With HSE06, we obtain for a two-dimensional structure of CdNi2Cl6 (at the lattice parameters of MnNi2Cl6) an ionization energy of 8.12 eV.
With LDA, we obtain for manganese monosulfide (MnS) [Fm-3m] (at 2 gigapascals) (remark: doubtful: it includes the strain energy of another functional's geometry) an enthalpy relative to the NiAs-type phase of 244.0 meV/atom.
With SevenNet-0 (machine-learned potential), we obtain for AlV3O6 [R3] (+2.4% [0001] uniaxial strain, lateral dimensions fixed) an E_strain of 4.474 meV/atom and an axial stress under uniaxial loading (tensile positive) of 5.841 GPa.
With r2SCAN, we obtain for Na4SnS4 [P-421c] (+2% uniaxial strain along [110]) a calculated Eg (direct) of 2.560 eV.
With PET-OMat-S (machine-learned potential), we obtain for ordered InSb0.6As0.4 [I-4m2] (remark: without LO-TO splitting) an ω_max(Γ) of 194 cm-1.
Calculations on Nb3O7F [Cmmm] with PET-OMat-S (machine-learned potential) yield an atomic volume of 12.6 A^3/atom.
With PBEsol, we obtain for wurtzite beryllia (remark: without LO-TO splitting) an ω_max(Γ) of 871 cm-1. Measurements on it find a highest zone-centre phonon of 1097 cm⁻¹ (bromellite, Raman).
Calculations on MnPbO3 [R3m] (at the lattice parameters of MnSnO3) with PBE yield a magnetization M of 0.60 μB per atom.
Calculations on a sheet of SnS with PET-OMat-S (machine-learned potential) yield a softest optical mode frequency at q = 0 (negative if unstable) of 52.19 cm-1.
Calculations on ordered Ge0.625Si0.375 [R3m] (biaxial ε∥ = +3%, (0001) plane) with LDA yield an atomic volume of 22.3 A^3/atom.
Calculations on ZrWSi4 [F222] with MACE-MPA-0 (machine-learned potential) yield a K0 of 175 GPa.
With PET-MAD-S 1.6+D3(BJ) (machine-learned potential), we obtain for CdZnAsI [P3m1] a K0 of 34 GPa.
Calculations on a sheet of PbSe (+1% biaxial strain in its plane) with HSE06 yield an ionization energy of 4.77 eV.
Calculations on cubic SrTiO3 [Pm-3m] (+4.5% biaxial strain in the (001) plane) with r²SCAN+rVV10 yield an atomic volume of 12.7 A^3/atom. In the lab, unstrained SrTiO3 (Pm-3m) shows a volume of 11.85 Å³/atom (diffraction).
Calculations on gray antimony (Sb) (+1.5% axial strain in the [11-20] direction) with r2SCAN yield an atomic volume of 31.7 A^3/atom. Measurements on unstrained Sb (R-3m) find a volume of 30.21 Å³/atom (299 K, diffraction).
Calculations on trimanganese silicide (Mn3Si) [Fm-3m] with PBEsol (remark: doubtful) yield a ΔHf of -0.37 eV/atom. Experiment gives Mn3Si (Fm-3m) a formation enthalpy of -136.8 kJ/mol.
With rev-vdW-DF2, we obtain for FeCoSi4 [R-3m] (at 15 GPa) a density of states within about 0.2 eV of the Fermi energy of 0.547 states/eV per atom.
Calculations on ruthenium diselenide (RuSe2) [Pa-3] with PET-OMAD-S (machine-learned potential) (remark: doubtful: it includes the strain energy of another functional's geometry) yield a ΔHf of -0.49 eV/atom. As measured, it has a formation enthalpy of -160 kJ/mol, or -0.56 eV per atom (at 298 K, from decomposition pressures).
With LDA, we obtain for TaWMo2S8 [Pmm2] a calculated E_gap of 0.00 eV.
Calculations on ordered Ga0.75Al0.25N [P-43m] (-0.5% axial strain in the [111] direction) with GFN1-xTB (tight binding) yield an atomic volume of 12.7 A^3/atom.
With SevenNet-0 (machine-learned potential), we obtain for Pb2SSe [P4/mmm] an atomic volume of 28.6 A^3/atom.
With rSCAN, we obtain for Fe4CoNi [Pm] a density of states within about 0.2 eV of the Fermi energy of 0.611 states/eV per atom, a spin polarization near the Fermi level of -58.18 % and a largest single-site spin moment (m_max) of 2.783 μB.
With vdW-DF-C09, we obtain for KLaSiS4 [P21/m] (-1.2% biaxial strain in the (001) plane) (remark: doubtful) a direction-averaged hole mass mh (harmonic mean) of 0.561 m0.
With MACE-MPA-0 (machine-learned potential), we obtain for In5NP2As2 [R3m] (remark: without LO-TO splitting) an ω_max(Γ) of 510 cm-1.